First-principles data

Within PET-MAD-S 1.6 (machine-learned potential), a Ca-on-Sr substitution in B2 CdSr (site fraction 1/16) is found to have a substitution energy of 0.02 eV.
Ga3InN4 [P-43m] was studied in GGA-PBE, where its calculated widest gap near the Fermi level equals 0.832 eV and its calculated gap between filled and empty levels equals 0.832 eV. Experimentally, Ga3InN4 (alloy, P63mc) has a band gap of 2.55 eV (film, 105 nm, 295 K, optical transmission).
Within GGA-PBE, a (100)-oriented surface of CuAuZr2Hf2 [C2/m] (22.5 Å slab) (remark: doubtful: it includes the strain energy of another functional's geometry) is found to have a surface energy of 2.29 J/m2.
A sheet of monoclinic GaTe [C2/m] (1 layer) was studied in PBE+D3(BJ), where its calculated band gap equals 1.43 eV. Experimentally, GaTe (C2/m) has a band gap of 1.67 eV (nanostructure, 4 layers, room-temperature photoluminescence peak).
Zn3HgMg2O6 [C2] was studied in HSE06@PBE, where its calculated band gap equals 2.19 eV.
GaInO3 [Cm] was studied in GGA-PBEsol, where its calculated widest gap near the Fermi level equals 1.402 eV and its calculated gap between filled and empty levels equals 1.402 eV. Experiment gives GaInO3 (β-Ga2O3 type, C2/m) a band gap of 3.3 eV (approximate).
Mg2GeSiN4 [P21] was studied in GGA-PBEsol, where its mean electron mass equals 0.30 m_e.
A (010)-oriented surface of GeSiO4 [P21/c] (8.6 Å slab) was studied in HSE06@PBE, where its ionization energy equals 9.84 eV.
Within GGA-PBE, a Cu-on-Mn substitution in calcite-type MnCO3 (site fraction 1/8) is found to have a net spin moment of the cell of 4 μB and a largest spin moment on one atom of 4.490 μB.
A sheet of Sn2SSe3 was studied in DFT-LDA (remark: doubtful), where its electron affinity equals 5.65 eV.
SnZrS2Se2 [Pm] was studied in HSE, where its calculated smallest direct gap equals 1.198 eV.
Within GGA-PBEsol, a (001)-oriented surface of rock salt TaC [Fm-3m] (8.9 Å slab) is found to have a density of states within about 0.2 eV of the Fermi level of 0.309 states/eV per atom.